Calculated properties

r²SCAN gives LaSbSc2O6 (R32) (under an applied pressure of 4 GPa) a lattice constant a of 5.692 Å, a lattice constant c of 13.69 Å, a density of 5.790 g/cm³, a mean distance to the nearest neighbour of 2.115 Å, a shortest distance from Sc to its first shell of neighbours of 2.059 Å and a longest distance from Sc to its first shell of neighbours of 2.108 Å.

PBEsol gives strontium nickel tungstate (I4/m) (remark: not the ground state) a largest spin moment on one atom of 1.605 μB. As measured, it has an ordered moment of 1.9 μB (for Ni, give or take 0.2, at 1.5 K, by neutron diffraction, on a powder).

WC predicts that Ti3SrBa2O9 (Pm) (+2.4% (001) biaxial strain) has a computed smallest direct gap of 2.272 eV.

r²SCAN gives MnPTe3 (C2) (remark: doubtful: it includes the strain energy of another functional's geometry) an energy of formation of -0.07 eV per atom.

PBEsol gives Ni3CoGeSi3 (Pm) a density of states within about 0.2 eV of the Fermi level of 0.288 states/eV per atom.

PET-MAD-S 1.6 (machine-learned potential) gives PbTh (Pm-3m) a volume of 30.1 Å³ per atom. Measurements on PbTh (I41/amd) find a volume of 29.15 Å³/atom (diffraction).

PBE predicts that Fe3WHf9P (P63/mmc) has a largest spin moment on one atom of 1.360 μB.

AM05 predicts that calcite-type vanadium(III) borate (collinear AFM, moments changing sign from one (0001) plane to the next) has a net moment of 0.00 μB per atom. In experiments on VBO3 (R-3c), the saturation moment per atom is 0.362 μB (single crystal, static magnetisation).

PBEsol gives Ga6P2As3Sb (Cm) (remark: doubtful: the gap is so narrow that the bands may be inverted) a mean electron mass of 0.04 electron masses.

PBE predicts that zinc-blende ZnS (F-43m) has a volume of 20.2 Å³ per atom. Measurements on it find a volume of 19.78 Å³/atom (diffraction).

PBEsol predicts that Cr4ZrHfN6 (P3m1) has an energy of formation of -0.97 eV per atom.

PBEsol gives SnZrN2 (Ima2) a volume of 16.9 Å³ per atom.

PBEsol+U predicts that titanium(IV) oxide (P42/nmc) has a mean electron mass of 0.79 electron masses. Measurements on TiO2 (anatase, I41/amd) find an electron mass of 1 m_e (single crystal).

PBE gives Ni3PtSi4 (P4/mmm) a density of states within about 0.2 eV of the Fermi level of 0.310 states/eV per atom.

PBE predicts that IrAl (R-3m) has a computed band gap of 0.00 eV.

PBE+D3(BJ) gives platinum disulphide (P63mc) a computed smallest direct gap of 0.960 eV.

PBEsol predicts that CdMg2Cu3As4 (P-42m) (lattice fixed to that of Cu3Mg2CdP4) has a density of states within about 0.2 eV of the Fermi level of 0.409 states/eV per atom.

PET-OMat-S (machine-learned potential) gives GaRbO2 (Fd-3m) (+1% (001) biaxial strain) a volume of 19.0 Å³ per atom.

PBEsol predicts that zinc gallium sulfide (Cccm) has a volume of 19.2 Å³ per atom.

PBEsol predicts that NiCuSrAs2 (I-4m2) (+1.5% (110) biaxial strain) has a volume of 17.9 Å³ per atom.

r²SCAN gives MoTiN2 (P4/mmm) (remark: doubtful: it includes the strain energy of another functional's geometry) an energy of formation of -1.07 eV per atom.

r²SCAN predicts that In6Se7 (P21/m) (+1% uniaxial strain along [100]) has an energy relative to the unstrained cell of 0.431 meV/atom and a uniaxial stress, positive in tension of 0.533 GPa.

PET-MAD-S 1.6 (machine-learned potential) gives ZnGeSn2P4 (I-4) an energy of formation of 0.02 eV per atom.

optB88-vdW predicts that ordered Sn0.5Ge0.5Te (R-3m) (+2% (11-20) biaxial strain) (remark: doubtful: the gap is so narrow that the bands may be crossed or inverted) has a computed smallest direct gap of 0.120 eV.